GaAlF₆ (C2/m) | Boltzmann equation in r2SCAN | off-diagonal fraction κ_OD/κ_L at 300 K (BTE, r2SCAN): 10.29 % | ratio of κ_L in the most conductive direction to that in the least conductive at 300 K (Boltzmann transport, r²SCAN): 1.37 | minimum principal component of κ_ph(300 K) from the BTE at the r²SCAN level: 5.28 W/mK | mean relative phonon linewidth at 300 K (BTE, r2SCAN): 1.68 % | κ_l,avg at T = 300 K (r²SCAN): 6.3 W/mK
CsNdCuTe₃ (P2₁/m), (001) facet | r2SCAN+rVV10 | γ_surf: 0.28 J/m²
Ru₂GeSi (P2₁), temperature: 600, carriers: holes, doping: 19 | DFT-r2SCAN | effective polar optical phonon energy: 37 meV | P-wave modulus M as provided to AMSET: 337 GPa
LiGaGeSe₄ (I-4), (121) facet | r2SCAN+rVV10 | γ_surf: 0.65 J/m²
monoclinic iron(III) phosphate, (012) facet | r2SCAN+U | γ_surf: 0.83 J/m²
gallium(II) selenide (P-6m2) | optB86b-vdW | mean atomic volume: 24.9 Å^3/atom [observed: volume 24.14 Å³/atom (diffraction)]
HgZn₃Se₄ (Pmn2₁) | Boltzmann equation in r2SCAN+rVV10 | off-diagonal fraction κ_OD/κ_L at 300 K (BTE, r2SCAN): 5.61 % | ratio of κ_L in the most conductive direction to that in the least conductive at 300 K (Boltzmann transport, r²SCAN): 1.25 | minimum principal component of κ_ph(300 K) from the BTE at the r²SCAN level: 2.27 W/mK | mean relative phonon linewidth at 300 K (dispersion-corrected r2SCAN): 2.4 % | mean κ_lat at T = 300 K obtained by solving the phonon Boltzmann equation with r2SCAN force constants: 2.64 W/mK
AgO₂ (P-3m1) | r2SCAN+rVV10 | mean atomic volume: 11.3 Å^3/atom
Zr₅Ge₃ (P6₃/mcm) | DFT-r2SCAN | mean atomic volume: 19.9 Å^3/atom
Li₂Sr₂Ca₂Ge₂Te₄Se₃ (Cm) | r2SCAN+rVV10 | ΔE_f: -1.41 eV atom⁻¹
La₂SbO (P4/nmm) | Eliashberg theory (on r2SCAN's linear response, with PBEsol's spin-orbit correction) | λ_ep⟨(ħω)²⟩ in r²SCAN, including any correction for spin–orbit coupling: 180 meV² | ω_log (r2SCAN, with any SOC correction): 13.1 meV
Cu₁₁Zn₃GeS₁₅ (Cm) | DFT-r2SCAN | ΔE_f: -0.45 eV atom⁻¹
Mg₃TiO₃N (P4/mmm) | DFT-r2SCAN | crystal density: 4.03 g/cm3 | E_hull (compound itself excluded from the hull): 106 meV per atom | cohesive energy per atom: 5.50 eV atom⁻¹ | density of states at the Fermi level: 0.15 per eV per atom
CdTe3 (Cc) | r2SCAN+rVV10 | E_hull (compound itself excluded from the hull): 91 meV per atom
Li₂Zn₂InGaP₄ (P-4m2) | DFT-HSE06 | computed band gap: 1.47 eV
SrZn₂N₂ (P-3m1) | DFT-r2SCAN | magnetic moment per atom: 0.00 Bohr magnetons per atom